{"compound": "GeNi2Te5", "space_group": "Pm, monoclinic", "method": "r2SCAN+rVV10", "volume [Å³ per atom]": 24.1}
{"compound": "O9SeTe2", "space_group": "P-3c1, trigonal", "method": "r2SCAN+rVV10", "volume [Å³ per atom]": 10.6}
{"compound": "monoclinic CuO", "space_group": "C2/c", "method": "HSE06", "volume [Å³ per atom]": 10.8, "experiment": "volume = 10.13 Å³/atom (diffraction)"}
{"compound": "(C2H5ON)(As4O6)", "space_group": "P-1, triclinic", "method": "HSE06+D3", "volume [Å³ per atom]": 13.3}
{"compound": "N6P3Ti", "space_group": "P1, triclinic", "method": "r2SCAN+rVV10", "volume [Å³ per atom]": 10.9}
{"compound": "Al5C6CrTa12", "space_group": "P-62m, hexagonal", "method": "r2SCAN", "volume [Å³ per atom]": 14.3}
{"compound": "GeSi", "space_group": "R-3m, rhombohedral", "method": "r2SCAN+rVV10", "volume [Å³ per atom]": 21.2}
{"compound": "AlCo2Ga", "space_group": "P-6m2, hexagonal", "method": "r2SCAN", "volume [Å³ per atom]": 12.4}